Calculated properties

According to r2SCAN+D3(BJ), S (#139) has a volume of 22.1 Å³/atom. Measurements on S (Fddd) find a volume of 25.78 Å³/atom (diffraction).

According to HSE06 hybrid DFT, ordered Ga0.625Al0.375As (#160) (R3m order with 12% unlike pairs) has a volume of 22.8 Å³/atom.

According to SevenNet-l3i5 (machine-learned potential), WP2 (#140) has a volume of 14.6 Å³/atom. Experimentally, WP2 (Cmc21) has a volume of 14.64 Å³/atom (diffraction).

At the r2SCAN+rVV10 level, Ti5Cu4Pt (#123) shows a volume of 14.5 Å³/atom.

According to r2SCAN+D3(BJ), C8H10N2 (P21/c) (at 8 GPa) has a volume of 6.6 Å³/atom. Measurements on C8H10N2 (P21/c) at ambient pressure find a volume of 9.35 Å³/atom (295 K, diffraction).

According to PET-OMat-S (machine-learned potential), TaNi2Pd (#59) has a volume of 13.4 Å³/atom.

According to PET-OMat-S (machine-learned potential), WFeNi6 (#123) has a volume of 11.5 Å³/atom.

According to GFN1-xTB (tight binding), ramsdellite TiO2 (#62) (-1% biaxial strain in the (100) plane) has a volume of 9.7 Å³/atom. In the lab, unstrained TiO2 (Pnma) shows a volume of 11.43 Å³/atom (diffraction).

According to rVV10, YHCl2 (#194) (+0.5% uniaxial strain along [1-100]) has a volume of 19.7 Å³/atom.

At the vdW-DF3-opt2 level, AsS2 (#205) shows a volume of 19.6 Å³/atom.

At the MEAM (force field) level, Cr2Co3 (I4/mmm) shows a volume of 11.2 Å³/atom.

According to MACE-MPA-0 (machine-learned potential), RuO2 (Pa-3) has a volume of 10.0 Å³/atom. Experiment gives RuO2 (P42/mnm) a volume of 10.45 Å³/atom (diffraction).

At the GGA-PBEsol level, In4AlP4As (#160) (-2% biaxial strain in the (11-20) plane) shows a volume of 24.3 Å³/atom.

According to GGA-PBEsol, ScFeNiGe2 (#119) has a volume of 14.5 Å³/atom.

According to GGA-PBEsol, VTe (#63) (-1% biaxial strain in the (001) plane) has a volume of 20.6 Å³/atom. Experiment gives unstrained VTe (P63/mmc) a volume of 20.61 Å³/atom (diffraction).

At the SevenNet-0 (machine-learned potential) level, Ge3AsO4F3 (#1) (remark: doubtful: it relaxed to a cell whose proportions differ from the given one's by over 8%) shows a volume of 19.1 Å³/atom.

At the DFT-LDA level, BaCu2GeS4 (#23) shows a volume of 21.1 Å³/atom. As measured, BaCu2GeS4 (P31) has a volume of 21.65 Å³/atom (diffraction).

According to rVV10, V5Se2 (I4/mmm) has a volume of 16.0 Å³/atom.

According to GGA-PBEsol, bunsenite (NiO) (-0.8% biaxial strain in the (001) plane) (remark: not the ground state; doubtful) has a volume of 8.6 Å³/atom. Experimentally, unstrained NiO (Fm-3m) has a volume of 9.08 Å³/atom (diffraction).

According to GGA-PBEsol, Hf2N (#141) has a volume of 15.2 Å³/atom.

At the GGA-PBEsol level, HfRh5 (#65) (at 2 GPa) shows a volume of 14.2 Å³/atom.

At the HSE06 hybrid DFT level, SrLa2SnO6 (#146) (R3 order with 62% unlike pairs) (remark: doubtful: a label or description may not fit the structure that was computed) shows a volume of 15.8 Å³/atom.

According to r2SCAN meta-GGA, B19 WIr (Pmma) (-1.2% uniaxial strain along [001]) has a volume of 14.8 Å³/atom. When unstrained WIr (Pmma) is measured, the volume is 14.78 Å³/atom (diffraction).

At the MACE-MPA-0 (machine-learned potential) level, Mo4CoNi3Si4 (#6) shows a volume of 12.4 Å³/atom.